DFT results

GeTeS (space group P21/c) by r²SCAN+rVV10 → volume 28.8 Å³/atom
ordered inverse spinel zinc orthostannate (space group P4322) by r2SCAN → volume 11.6 Å³/atom
Mg2Ir5ZnB2 (space group P4/mbm) by r2SCAN → volume 12.9 Å³/atom
AuSbS (space group Pnma) by r²SCAN+rVV10 → volume 25.8 Å³/atom
ZnZr32Te31 (space group Cm) by r2SCAN → volume 24.7 Å³/atom
Cs2SnSe3 (space group C2/m) by r²SCAN+rVV10 → volume 39.3 Å³/atom [experiment: volume = 41.20 Å³/atom (diffraction)]
UHfZr2N4 (space group R3m) by r2SCAN → volume 12.6 Å³/atom
TbPt2Al (space group P63/mmc) by r2SCAN → volume 18.7 Å³/atom
Sc5Sb4Se (space group Immm) by r²SCAN+rVV10 → volume 24.2 Å³/atom
Ca7MgF16 (space group F-43m), ISPIN = 1 by PBE0 → volume 13.4 Å³/atom
ordered MgTe0.75Se0.25 (space group Pm-3m) by r2SCAN → volume 25.0 Å³/atom
ordered GeSe0.75S0.25 (space group Pmn21) by r²SCAN+rVV10 → volume 22.3 Å³/atom